Crystal, Space group, Functional, Result, measured
Ti4CrMnAl2 intermetallic, "P-4m2, tetragonal", r2SCAN, largest atomic moment 3.54 μB; magnetisation 0.07 T; size of the spin polarisation at Fermi level 69 %, -
barium monoferrite, "I4_1/a, tetragonal", r2SCAN, largest atomic moment 2.47 μB; magnetisation 0.00 T; lead of parallel spins over the best other order -53 meV per magnetic atom, "BaFe2O4 (gamma, stuffed tridymite, orthorhombic Cmc2_1, Cmc21): ordered moment 3.74 μB (for Fe, 300 K, neutron powder diffraction)"